DFT results

Ca6SnO8 in Fm-3m, pH: 7; a Pourbaix diagram (r2SCAN, with tabulated energies of ions and oxides); ΔG_pbx (pH 7, 1.23 V): 0.56 eV/atom; dissolved plus gaseous atom fraction on an O- and H-free basis (pH = 7, E = 1.23 V): 86 %; volume of O-bearing solid corrosion products normalized to the volume of material consumed (pH 7, 1.23 V): 0.2
MgGeAs2 in I-42d, Bi on Ge's site; r2SCAN, against HSE06's band edges; depth of the donor charge transition level from the CBM: 0.74 eV; acceptor ionization energy: 1.26 eV; depth of the defect's deepest level from the nearer band edge: 0.74 eV
Sc32MgSb31 in Im-3m; r2SCAN; net magnetization: 0.17 μB per atom
La6WO12 in R-3; HSEsol; heat of formation: -3.40 eV/atom; vs experimental value: La6WO12 (phase not stated): formation enthalpy = -6412 kJ/mol
FeSiB in C2/m; r2SCAN; net magnetization: 0.00 μB per atom
Hf5Pb3B in P63/mcm; r2SCAN; net magnetization: 0.00 μB per atom
Gd3InO6 in R-3; a learned potential, on slabs that it relaxed and DFT didn't; weighted surface energy ⟨γ⟩ from the Wulff construction (slabs optimised with an ML potential, not with DFT): 1.41 J m-2; relative area of the predominant {hkl} family on the equilibrium crystal shape (ECS), from MLIP-optimized slabs without DFT reoptimization: 29 %; Wulff shape flatness (MLIP-relaxed slabs, no DFT relaxation): 1.04; Wulff shape elongation (MLIP-relaxed slabs, no DFT relaxation): 1; Wulff shape sphericity (MLIP-relaxed slabs, no DFT relaxation): 0.945
BaNbS3 in P6_3/mmc, (30-31) slab; r2SCAN+rVV10; γ_surf: 0.57 J m-2